Calculated properties

We ran PET-OMAD-S (machine-learned potential) on Ti4ZnGaN2 (space group P-3m1) (2 + 2 superlattice) and found that its heat of formation is -1.27 eV/atom.
When hexagonal FePtNi (space group P-6m2, no. 187) is calculated with MACE-MPA-0 (machine-learned potential), the heat of formation is -0.11 eV/atom.
When orthorhombic OsRuN<sub>4</sub> (space group Pmn2<sub>1</sub>, no. 31) (2:2 superlattice) is calculated with LAK (remark: doubtful: it includes the strain energy of another functional's geometry), the heat of formation is 0.37 eV/atom.
When orthorhombic HfZr<sub>2</sub>Pt<sub>3</sub> (space group Immm, no. 71) is calculated with DFT-r2SCAN, the heat of formation is -1.19 eV/atom.
When Co2FeAl (space group Fm-3m) is calculated with RPA@PBEsol (remark: doubtful: it includes the strain energy of another functional's geometry), the heat of formation is -0.32 eV/atom. Measurements on Co2FeAl (alloy, Pm-3m) find a formation enthalpy of -90 kJ/mol (298 K, high-temperature direct synthesis calorimetry).
We ran DFT-PBEsol on orthorhombic ordered Mo<sub>0.5</sub>W<sub>0.5</sub>Pt<sub>2</sub>Co (space group Amm2, no. 38) (1:1 superlattice) and found that its heat of formation is -0.21 eV/atom.
When tetragonal LaNiSnN (space group P4/nmm, no. 129) is calculated with DFT-PBEsol, the heat of formation is -0.73 eV/atom.
When rhombohedral ordered CuSi<sub>0.5</sub>Ge<sub>0.5</sub>AsTe (space group R3m, no. 160) (2:2 superlattice) is calculated with PET-OMat-S (machine-learned potential), the heat of formation is -0.02 eV/atom.
When cubic NbCo<sub>4</sub>Cu (space group F-43m, no. 216) is calculated with WC, the heat of formation is -0.08 eV/atom.
When rhombohedral BaLaNO (space group R3m, no. 160) is calculated with DFT-r2SCAN, the heat of formation is -2.16 eV/atom.
We ran DFT-HSE06 on orthorhombic CoRuCuAl<sub>2</sub> (space group Pmn2<sub>1</sub>, no. 31) (2:2 superlattice) (remark: doubtful: it includes the strain energy of another functional's geometry) and found that its heat of formation is -0.41 eV/atom.
When monoclinic Th<sub>2</sub>SnPbS<sub>6</sub> (space group Pm, no. 6) (1:1 superlattice) is calculated with MACE-MPA-0+D3(BJ) (machine-learned potential), the heat of formation is -1.49 eV/atom.
When orthorhombic V<sub>5</sub>Cr (space group Cmmm, no. 65) is calculated with optB86b-vdW (remark: doubtful: it includes the strain energy of another functional's geometry), the heat of formation is -0.03 eV/atom.
When φ-AgIn<sub>2</sub> (space group I4/mcm, no. 140) is calculated with DFT-r2SCAN, the heat of formation is -0.04 eV/atom.
When orthorhombic CdTiAlGa (space group Pmm2, no. 25) (2:2 superlattice) is calculated with DFT-PBEsol, the heat of formation is -0.27 eV/atom.
When orthorhombic InGa<sub>2</sub>As<sub>2</sub>Sb (space group Imm2, no. 44) is calculated with DFT-r2SCAN, the heat of formation is -0.33 eV/atom.
When rock-salt InN (space group Fm-3m, no. 225) is calculated with rev-vdW-DF2, the heat of formation is 0.15 eV/atom. When InN (P63mc) is measured, the formation enthalpy is -4.8 kcal/mol (298 K).
When Ba2CaMgPb2 (space group Pmc21) (1 + 1 superlattice) is calculated with DFT-r2SCAN, the heat of formation is -0.70 eV/atom.
When trigonal ordered Nb<sub>3</sub>Te<sub>0.5</sub>S<sub>0.5</sub> (space group P-3, no. 147) (3:3 superlattice) is calculated with DFT-HSE06, the heat of formation is -0.26 eV/atom.
When hexagonal WN<sub>2</sub> (space group P-6m2, no. 187) is calculated with PET-OMAD-S (machine-learned potential), the heat of formation is -0.50 eV/atom.
We ran DFT-PBEsol on hexagonal Ti<sub>2</sub>GaGe (space group P6<sub>3</sub>/mmc, no. 194) and found that its heat of formation is -0.33 eV/atom.
We ran DFT-r2SCAN on orthorhombic Pd<sub>3</sub>Sn (space group Pmmn, no. 59) and found that its heat of formation is -0.48 eV/atom.
We ran DFT-PBEsol on tetragonal Ti<sub>2</sub>TaVN<sub>2</sub> (space group P4mm, no. 99) and found that its heat of formation is -1.27 eV/atom.
We ran WC on tetragonal Ba<sub>2</sub>HgSn (space group P4/mmm, no. 123) (remark: doubtful: it includes the strain energy of another functional's geometry) and found that its heat of formation is -0.62 eV/atom.
When tetragonal ordered MnFe<sub>2</sub>Si<sub>0.5</sub>Ge<sub>0.5</sub> (space group P4/mmm, no. 123) (1:1 superlattice) is calculated with DFT-r2SCAN (remark: doubtful), the heat of formation is -0.16 eV/atom.
When CaPtSi (space group P4/nmm) is calculated with PET-OMat-S (machine-learned potential), the heat of formation is -0.78 eV/atom.
We ran DFT-PBEsol on tetragonal LiBa<sub>2</sub>CuO<sub>4</sub> (space group P4/mmm, no. 123) and found that its heat of formation is -1.93 eV/atom.
We ran DFT-HSE06 on triclinic ordered SnBiTe<sub>1.5</sub>Se<sub>1.5</sub> (space group P-1, no. 2) (2:2 superlattice) (remark: doubtful: it includes the strain energy of another functional's geometry) and found that its heat of formation is -0.26 eV/atom.
We ran PET-OMAD-S (machine-learned potential) on SrYLuH8 (space group Pmmm) (1 + 1 superlattice) and found that its heat of formation is -0.37 eV/atom.
We ran DFT-HSE06 on TiNiGe (space group Pnma) and found that its heat of formation is -0.73 eV/atom.
When tetragonal Pt<sub>2</sub>NiGa (space group I4/mmm, no. 139) is calculated with DFT-r2SCAN (remark: doubtful: it includes the strain energy of another functional's geometry), the heat of formation is -0.45 eV/atom.
When Sc2Rh4Ni2BC (space group P4/mmm) (2 + 2 superlattice) is calculated with DFT-r2SCAN, the heat of formation is -0.61 eV/atom.